DFT results

Rb2TeO2F4 [I4/m], -2.4% uniaxial strain along [001] | MS-PBEl | calculated electronic band gap 3.67 eV
Cu<sub>3</sub>Sc<sub>3</sub>SiSe<sub>8</sub> [P-4] | DFT-HSE06 | calculated electronic band gap 2.28 eV
GaGeIO<sub>6</sub> [P312] | GW (G0W0 from r2SCAN) | calculated electronic band gap 2.91 eV
ScGa<sub>3</sub>O<sub>6</sub> [P-6m2] | SevenNet-l3i5 (machine-learned potential) | single-crystal elastic constant C44 67.86 GPa | Hill-averaged Poisson ratio 0.383 | longitudinal sound velocity v<sub>l</sub> (polycrystalline) 6.689 km/s | transverse wave speed c<sub>T</sub> in a polycrystalline solid 2.910 km/s | θ<sub>D</sub>^el 436.1 K
MoCu<sub>2</sub> [P4/mmm] | DFT-HSE06 | DOS near E<sub>F</sub> (about ±0.2 eV) 0.620 states/eV per atom
Nb<sub>2</sub>MoAl [Ama2], on the lattice of W2MoAl | DFT-HSE06 | DOS near E<sub>F</sub> (about ±0.2 eV) 0.764 states/eV per atom
BeInAlTeSe<sub>3</sub> [P1] | DFT-PBEsol | transverse wave speed c<sub>T</sub> in a polycrystalline solid 2.193 km/s | θ<sub>D</sub>^el 247.6 K
Sc<sub>3</sub>Zn<sub>2</sub>In [P4/mmm] | SevenNet-0 (machine-learned potential) | cell volume per atom 20.2 Å³/atom
HgZn4S4Te [R3m] | PBEsol0 | calculated min. direct gap 1.421 eV
KLiMgTe<sub>2</sub> [P3m1] | DFT-HSE06 | B<sub>0</sub> 23 GPa
Cu2SnS3 [Cc], -0.5% uniaxial strain along [001] | DFT-r2SCAN | lowest optical-branch frequency at the BZ center (negative for an imaginary mode) 56.47 cm⁻¹
NaSrP [F-43m] | DFT-PBEsol | static dielectric constant κ 10.1
CdZnSi<sub>2</sub>As<sub>4</sub> [I-4], +1% biaxial strain in the (100) plane | PET-MAD-S 1.6 (machine-learned potential) | E(ε) − E(0) 1.400 meV/atom | average in-plane stress (σ<sub>xx</sub> + σ<sub>yy</sub>)/2 (tensile > 0) 0.971 GPa
ScHfIr<sub>2</sub> [P4/mmm] | DFT-PBEsol | E<sub>form</sub> -0.94 eV/atom
MgAl<sub>2</sub>Te<sub>4</sub> [P-42m] | DFT-PBEsol | single-crystal elastic constant C33 39.87 GPa | single-crystal elastic constant C44 17.45 GPa | Hill-averaged Poisson ratio 0.295 | longitudinal sound velocity v<sub>l</sub> (polycrystalline) 3.430 km/s | transverse wave speed c<sub>T</sub> in a polycrystalline solid 1.849 km/s | θ<sub>D</sub>^el 194.4 K
SiGe [P-4m2] | DFT-HSE06 | calculated min. direct gap 1.060 eV
Mg<sub>2</sub>AuGa<sub>3</sub> [Pmm2] | r2SCAN+rVV10 (remark: doubtful) | DOS near E<sub>F</sub> (about ±0.2 eV) 0.284 states/eV per atom
Mg<sub>2</sub>PbSiSb<sub>4</sub> [I-4], +1.6% biaxial strain in the (001) plane, other dimensions held | DFT-r2SCAN | E(ε) − E(0) 4.721 meV/atom | average in-plane stress (σ<sub>xx</sub> + σ<sub>yy</sub>)/2 (tensile > 0) 1.374 GPa
Rb<sub>2</sub>KCu<sub>3</sub>Cl<sub>6</sub> [C2/m] | DFT-r2SCAN | E<sub>form</sub> -1.36 eV/atom
cristobalite-type germania [P4<sub>1</sub>2<sub>1</sub>2] | AM05 | calculated electronic band gap 3.53 eV; vs expt.: GeO2 (rutile, P42/mnm): band gap = 4.68 eV (10 K, optical absorption)
MgGa<sub>4</sub>O<sub>7</sub> [C2/c] | WC | calculated min. direct gap 2.635 eV
InAl<sub>3</sub>N<sub>4</sub> [P3m1], on the lattice of GaAl3N4 | DFT-r2SCAN | average nearest-neighbor distance 1.856 Å | ⟨d<sub>NN</sub>⟩ (In site, 4-fold coordination) 2.044 Å
KSrRhF<sub>6</sub> [P312], +1.5% biaxial strain in the (11-20) plane, other dimensions held | DFT-PBEsol (remark: without LO-TO splitting) | highest optical phonon frequency at Γ 510 cm⁻¹
Ga<sub>4</sub>Al<sub>4</sub>TeSe<sub>7</sub> [P3m1], +2% uniaxial strain along [11-20] | r2SCAN+D3(BJ) | lowest optical-branch frequency at the BZ center (negative for an imaginary mode) 12.31 cm⁻¹